{"compound": "Al3As2Sb", "space_group": "Imm2, orthorhombic", "system": "-1% uniaxial strain parallel to [010]", "method": "MACE-MPA-0 (machine-learned potential)", "volume [Å³/atom]": 25.1}
{"compound": "omega-titanium", "experiment": "Ti (P63/mmc): volume = 17.66 Å³/atom (diffraction)", "method": "MACE-MPA-0 (machine-learned potential)", "volume [Å³/atom]": 17.0}
{"compound": "YAg4In", "space_group": "F-43m, cubic", "method": "DFT (LDA)", "volume [Å³/atom]": 18.7}
{"compound": "Be4I5Br3", "space_group": "P1, triclinic", "system": "0.5 GPa", "method": "PET-MAD-S 1.6+D3(BJ) (machine-learned potential)", "volume [Å³/atom]": 30.2}
{"compound": "silica", "space_group": "P41212, tetragonal", "system": "5 GPa", "experiment": "SiO2 (P41212) at ambient pressure: volume = 14.40 Å³/atom (338 K, diffraction)", "method": "non-SCC DFTB (tight binding)", "volume [Å³/atom]": 10.6}
{"compound": "La4TiCAs4", "space_group": "P-6m2", "system": "at 4 GPa", "method": "PET-OMat-S (machine-learned potential)", "volume [Å³/atom]": 30.1}
{"compound": "Ba2CaTi3O9", "space_group": "P4/mmm", "system": "+1.5% biaxial strain in the (001) plane", "method": "rigid-ion Morse (force field)", "volume [Å³/atom]": 12.5}
{"compound": "LaLuAl2O6", "space_group": "Pmma, orthorhombic", "system": "Pmma ordering, 33% unlike pairs", "method": "SevenNet-0+D3(BJ) (machine-learned potential)", "volume [Å³/atom]": 10.4}